Simulation summary

Calculations on S (C2/m) with r2SCAN+D3(BJ) yield a density of 2.238 g/cm³, a mean distance to the nearest neighbour of 1.881 Å, a lattice constant a of 10.55 Å, a lattice constant b of 7.501 Å, a lattice constant c of 5.277 Å and a β of the conventional cell of 114.4 °. Measurements on S (octahedral (orthorhombic), Fddd) find a density of 2.07 g/cm³ (273 K). With r2SCAN, we obtain for BaCd5 (P6/mmm) a formation energy of -0.28 eV per atom. With SevenNet-l3i5 (machine-learned potential), we obtain for K₆O₂Se (P3̄1m) an elastic constant C44 of 10.01 GPa, a Poisson's ratio (Hill average) of 0.315, a longitudinal speed of sound in a polycrystal of 4.332 km/s, a transverse speed of sound in a polycrystal of 2.253 km/s and an elastic Debye temperature of 237.2 K. Calculations on Al₄GaP₄As (Imm2) with PBEsol yield a hole mass (harmonic mean over directions) of 0.315 m_e. With PBEsol, we obtain for ScIn₂AlN₄ (R3̄m) (at 8 GPa) (remark: without LO-TO splitting) a highest zone-center phonon frequency of 664 cm⁻¹. Calculations on Cs₂AgTaSe₄ (Fddd) with PBEsol yield a bulk modulus of 16 GPa. Calculations on 1T-TiSe₂ (+1.2% uniaxial strain along [1-100]) with rVV10 yield a volume of 22.6 Å³ per atom. Experimentally, unstrained TiSe2 (P-3m1) has a volume of 21.80 Å³/atom (diffraction). Calculations on CoAl₅ (P4/mmm) with EAM (force field) yield a bulk modulus of 82 GPa. Calculations on FeAl (Imma) (at 6 GPa) with PBEsol yield a net magnetic moment of 0.00 μB per atom. With HSE12, we obtain for VPd (Pmma) (+1.5% uniaxial strain along [100], other dimensions held) a calculated band gap of 0.00 eV. Calculations on IrRh₅Ni₃ (P31m) with PBEsol (remark: doubtful: two programs disagree under PBEsol) yield a density of states within about 0.2 eV of the Fermi level of 1.536 states/eV per atom. Calculations on V₇Ru (Im3̄m) with PBEsol yield a resistivity at 300 K of 27.8 μΩ cm.